Formula & Space group & Case & experiment & Method & Remark & Magnetic moment [Bohr magnetons per atom] \\
\hline
Fe2Ni & Fd-3m & - & - & WC & - & 1.62 \\
CuMnO$_{2}$ & C2/m & - & - & PBE+U & not the ground state & 1.00 \\
siderite (FeCO3) & R-3c & on the lattice of MnCO3 & - & LDA & - & 0.00 \\
Lu$_{2}$MnGeTe$_{5}$ & P3m1 & - & - & LDA & - & 0.55 \\
CdMnSeTe & P3m1 & same cell size and shape as CdZnSeTe & - & PBE & - & 1.25 \\
FePdNiPt & P4/mmm & - & - & WC & - & 1.12 \\
NbTi$_{3}$O$_{8}$ & C222 & +1.5% [100]/[010] shear strain & - & PBE & - & 0.04 \\
AgNiF4 & Cmmm & - & - & PBE & doubtful & 0.18 \\
CdCoO2 & P-4m2 & - & - & r²SCAN & not the ground state & 0.76 \\
La$_{2}$FeScO$_{6}$ & P4/mmm & at 10 GPa & - & PBEsol & - & 0.24 \\
antiperovskite Fe$_{3}$RhN & Pm$\bar{3}$m & +1% isotropic strain within the (001) plane & unstrained Fe3RhN (Pm-3m): saturation moment per atom = 1.66 μB (powder, saturation magnetisation) & LDA & - & 1.64 \\
MnTe & P6$_{3}$/mmc & uniaxial strain ∥ [11$\bar{2}$0]: +2% & - & HSEsol & not the ground state & 2.31 \\
Nd2Au2GaBi & P-6m2 & - & - & PBE & - & 1.21 \\
MnFe$_{3}$ & P4/mmm & - & - & PBE & - & 1.78 \\
Fe$_{5}$Co$_{4}$Pd & P4/m & - & - & RPBE & - & 2.09 \\
La$_{2}$NiMnS$_{6}$ & Fm$\bar{3}$m & - & - & PBEsol & - & 0.34 \\
VReS4 & P-3m1 & +1.5% biaxial strain in the (0001) plane & - & LDA & - & 0.00 \\
WCrSb$_{2}$ & P$\bar{6}$m2 & same cell size and shape as WMoSb$_{2}$ & - & rSCAN & - & 0.92 \\
K$_{2}$Fe$_{2}$Nb$_{4}$O$_{13}$ & C2/m & - & - & PBE+U & - & 0.38 \\
Y$_{10}$NiHg$_{3}$ & P6$_{3}$/mmc & - & - & PBE & - & 0.00 \\
Fe$_{6}$CoPdNi$_{2}$ & P4mm & uniaxial strain ∥ [100]: -1.5% & - & PBEsol & - & 1.88 \\
EuIr$_{4}$Al$_{8}$ & I4/mmm & - & - & PBE+U & - & 0.54 \\
CuAu-I-type MnPd & - & +1.5% [100]/[001] shear strain & - & PBE & - & 0.00 \\
Cu$_{2}$CoSnS$_{4}$ & Fmm2 & - & - & PBE & - & 0.00 \\
LiNbO3-type InFeO3 & R3c & - & - & r²SCAN & not the ground state & 1.00 \\
CrN & P$\bar{6}$m2 & same cell size and shape as WN & - & r2SCAN+rVV10 & - & 0.51 \\
B2 MnRh & - & -2% isotropic strain within the (001) plane & - & PBE & - & 2.01 \\
Ba$_{3}$Fe$_{2}$O$_{6}$ & I4/mmm & - & - & r²SCAN & - & 0.00 \\
InVS2Se2 & Cm & +2.25% uniaxial strain along [001] & - & LDA & - & 0.32 \\
WReS3Te & P3m1 & - & - & r2SCAN+rVV10 & - & 0.12 \\
TiTaCo$_{2}$Al$_{8}$ & Imm2 & +3% isotropic strain within the (001) plane & - & PBEsol & - & 0.03 \\
MnBi$_{2}$Te$_{4}$ & - & two-dimensional (2D) nanosheet, biaxial in-plane strain ε = +1.6% & - & r²SCAN & - & 0.71 \\